Crystal; Symmetry; System; Theory; Remark; Result; observed
ordered InSb0.5As0.5; P-4m2; -; PBEsol+D3; -; volume 31.3 A^3/atom; -
stannic oxide (SnO2); -; 2D sheet, uniaxially strained in-plane by -1%, normal to a shortest lattice vector; DFT-PBE; -; electron effective mass m* 0.36 m_0; -
SnCdTe2; -; 2D sheet; DFT-PBE; doubtful; ionization energy 4.81 eV; -
PrY; R-3m; -; DFT-PBE; not the ground state; heat of formation -0.01 eV per atom; -
ordered Cd0.25Zn0.75O; Cm; (100) biaxial strain, ε = +1%; DFT-PBEsol; -; "elastic strain energy 1.371 meV/atom; average of the two in-plane principal stresses (tension taken as positive) 1.698 GPa"; -
BFN (Ba2FeNbO6); P4/mmm; at 7.5 GPa; DFT (r2SCAN); -; "DOS within ~0.2 eV of E_F 0.134 states/eV per atom; spin polarization P close to the Fermi level -46.48 %; largest on-site spin moment 3.790 Bohr magnetons"; -
W2TiVO8; Cm; -; MACE-MPA-0 (machine-learned potential); -; lowest zone-center optical phonon frequency (negative if imaginary) -39.09 cm-1; -
TaTiPd2Si4; Pm; -; DFT (r2SCAN); -; volume 15.1 A^3/atom; -
CoRuGeSi; Pmn21; on the lattice of CoNiGeSi; DFT (LDA); -; "average distance from each atom to its closest neighbor 2.264 angstrom; mean bond length between the Ru site and its 10 nearest neighbours 2.496 angstrom"; -
Ga2Al2SnO8; C2/m; -; SevenNet-0 (machine-learned potential); -; incompressibility 145 GPa; -
trihafnium tetranitride (Hf3N4); I-43d; -; DFT-PBEsol; doubtful; "average distance from each atom to its closest neighbor 2.042 angstrom; lattice parameter along the a axis 7.507 angstrom; mean bond length between the Hf site and its 4 nearest neighbours 2.042 angstrom"; -
RuNiSi2; P21; +1.6% biaxial strain in the (100) plane; DFT (LDA); -; "distance from silicon to the furthest atom in its first coordination sphere 2.949 angstrom; lattice strain Δd/d_0 of the (100) planes -1.431 %"; -
Mg3Zn5O8; P3m1; +1.5% shear strain between [11-20] and [0001]; DFT-PBEsol; -; calculated smallest valence-to-conduction band gap at the same k-point 1.266 eV; -
ordered MoS0.75SeTe0.25; Cm; +1.6% uniaxial strain parallel to [010]; PET-MAD-S 1.6+D3(BJ) (machine-learned potential); -; "elastic strain energy 2.652 meV/atom; axial stress under uniaxial loading (tensile positive) 2.578 GPa"; -
ordered AlSe0.5S0.5; P-6m2; -; hybrid DFT (HSE06); -; calculated smallest valence-to-conduction band gap at the same k-point 3.223 eV; -
manganese(II) telluride (MnTe); P63/mmc; (11-20) biaxial strain, ε = +1.5%; DFT-PBE; doubtful; DOS within ~0.2 eV of E_F 0.296 states/eV per atom; -
NiCu2Al; R-3m; +2.25% uniaxial strain parallel to [0001]; EAM (force field); -; volume 12.9 A^3/atom; -
NaLiAs2F12; R-3m; -; PBE0@PBE; -; calculated energy gap 8.08 eV; -
Gd4Ni3Al16; P4/mmm; -; PBE+U; -; heat of formation -0.46 eV per atom; -
potassium palladium(II) chloride (K2PdCl4); P4/mmm; (100) biaxial strain, ε = +2.4%; DFT-PBEsol; -; electron effective mass m* 1.02 m_0; -
Y2ScAsN4; Pmm2; -; PET-OMat-S (machine-learned potential); -; heat of formation -1.04 eV per atom; -
NaLaIrO4; I4mm; -; BLYP; -; calculated energy gap 0.00 eV; -
ordered Mg0.5Zn0.5O; Pmn21; (001) biaxial strain, ε = -2%; DFT-PBEsol; -; calculated energy gap 1.74 eV; Mg0.5Zn0.5O (alloy): band gap = 4.5 eV (film)
Co; Fm-3m; -; DFT-PBE; -; "DOS within ~0.2 eV of E_F 1.166 states/eV per atom; ⟨v_F⟩ 3.766 10⁵ m/s; spin polarization P close to the Fermi level -73.69 %; polycrystalline shear modulus in the Voigt-Reuss-Hill approximation 104.5 GPa; Hill Young's modulus E_H 269.9 GPa; C11 297.9 GPa"; "Young's modulus = 199.7 GPa (β (fcc), 298 K), C11 = 225 GPa (298 K); Co (P63/mmc): shear modulus = 79.3 GPa"
ordered Hf0.5Zr0.5O2; P-4m2; +1.2% uniaxial strain parallel to [001]; SCAN; -; calculated energy gap 4.92 eV; -
MgAuP; Pnma; -; DFT-PBEsol; -; calculated energy gap 0.00 eV; -
VWN; Cm; -; PET-MAD-S 1.6 (machine-learned potential); -; incompressibility 287 GPa; -
ReMn5Pt2; P4/mmm; (001) biaxial strain, ε = -1.5%; SevenNet-l3i5 (machine-learned potential); doubtful: it relaxed to a cell whose proportions differ from the given one's by over 8%; "elastic strain energy 0.892 meV/atom; average of the two in-plane principal stresses (tension taken as positive) -0.805 GPa"; -
V2W3C2N3; Pm; +3% biaxial strain in the (001) plane, other dimensions held; CHGNet 0.3.0 (machine-learned potential); -; "elastic strain energy 30.82 meV/atom; average of the two in-plane principal stresses (tension taken as positive) 15.94 GPa"; -
ilmenite-type ZnSnO3; R-3; -; DFT-PBE; -; electron effective mass m* 0.18 m_0; -
Mn3Ni4ZnO12; Im-3; -; PBE+U; -; largest on-site spin moment 3.890 Bohr magnetons; -
ordered Cd0.5Zn0.5S; P-4m2; -; DFT (r2SCAN); -; volume 22.3 A^3/atom; -